Calculated properties

Crystal & Space group & experiment & Method & Remark & Result \\
\hline
intermetallic RbIn$_3$ & P4/nmm, no. 129 & - & r²SCAN+rVV10 & - & mass density 5.52 g/cm^3; energy relative to the most stable decomposition products 23 meV per atom; cohesive energy 2.41 eV atom⁻¹; D(E$_F$) 0.45 per eV per atom \\
Mo$_3$Se$_2$Br & P2$_1$/m, no. 11 & - & rev-vdW-DF2 & - & mass density 6.15 g/cm^3; energy relative to the most stable decomposition products 103 meV per atom; D(E$_F$) 0.11 per eV per atom \\
rock salt cobalt(II) oxide & - & highest zone-centre phonon = 363.1 cm⁻¹ (distorted rocksalt, antiferromagnetic, single crystal, 8 K, infrared reflectivity) & PBEsol, harmonic & - & PBEsol frequency of the lowest zone-center optical mode (imaginary given as negative) 355 cm^-1; highest zone-centre vibrational frequency in PBEsol neglecting LO–TO splitting 372 cm^-1; PBEsol-calculated frequency of the lowest-lying cell-doubling phonon (negative for an unstable mode) -110 cm^-1; largest imaginary phonon frequency from PBEsol (shown as negative, 0 if none) -110 cm^-1; upper edge of the PBEsol phonon spectrum 459 cm^-1 \\
CaMgSn2O6 & R-3 & - & HSE & - & theoretical band gap E$_g$ 4.58 eV \\
CsCl-type HgHo & - & - & r²SCAN & - & ΔE$_f$ -0.59 eV atom⁻¹ \\
A15 Ti$_3$Sb & - & electron–phonon coupling constant = 0.74 (polycrystal, by McMillan's formula, inverted McMillan formula from Tc and the Debye temperature) & linear response in PBEsol & - & total EPC strength 1.52 \\
praseodymium scandium rhodium oxide (Pr$_2$ScRhO$_6$) & P2$_1$/c, no. 14 & - & GGA-PBEsol & 4f levels left out & theoretical band gap E$_g$ 1.66 eV \\
intermetallic NaLi$_5$Sn$_2$ & R3m, no. 160 & - & r²SCAN & - & lowest principal plasma energy 4.32 eV; α$_{sol}$ (flat surface) 40 %; −ε′/ε″ (633 nm) 0.37; reflectance (633 nm) 28 %; ΔR between polarizations at 633 nm 3 points; principal plasma energy ratio ħω_p,mid/ħω_p,max 1 \\
mercury indium gallium selenide (HgInGaSe$_2$) & Pmn2$_1$, no. 31 & - & r²SCAN+rVV10 & - & ΔE$_f$ -0.47 eV atom⁻¹ \\
intermetallic Zr$_2$TiTc$_2$ & I4/mmm, no. 139 & - & LDA & - & magnetization M 0.00 μB per atom \\
hafnium nickel antimonide (HfNiSb) & Pnma, no. 62 & - & GGA-PBE & - & cell volume per atom 17.8 Å³ per atom \\
lithium boron nitride (Li$_3$BN$_2$) & P4$_2$/mnm, no. 136 & - & r²SCAN+rVV10 & - & pressure coefficient of the mean refractive index 3.01 10⁻³ per GPa; maximum stress-optic coefficient 3.8 per TPa; highest AO figure of merit for longitudinal acoustic waves 0.33 10⁻¹⁵ s³/kg; max. Brillouin FOM (n⁷p²/ρv) 79.7 10⁻⁹ m² s/kg \\
magnesium zirconium sulfide (MgZrS$_2$) & P6$_3$/mmc, no. 194 & - & r²SCAN & - & mass density 4.21 g/cm^3; energy relative to the most stable decomposition products 75 meV per atom; cohesive energy 5.02 eV atom⁻¹ \\
Na2Nb3O6 & P-62m & - & r²SCAN & - & lowest principal plasma energy 0.22 eV; α$_{sol}$ (flat surface) 78 %; luminous transmittance in daylight (200 nm film) 61 % \\
NaLi$_2$N$_3$O$_9$ & C2/c, no. 15 & - & r²SCAN & - & cell volume per atom 10.4 Å³ per atom \\
In$_3$AsSe$_3$ & Amm2, no. 38 & - & r²SCAN & - & cell volume per atom 30.0 Å³ per atom \\